## Zn2ScPd2 (C2/m)
HSE06 results
cell volume per atom: 16.1 Å3/atom

## AlRu2Nb (Fm-3m, cubic), +0.8% uniaxial strain along [001]
rMS-RPBEl results
cell volume per atom: 14.6 Å3/atom
experimental value: unstrained AlRu2Nb (Fm-3m): volume = 14.43 Å³/atom (diffraction)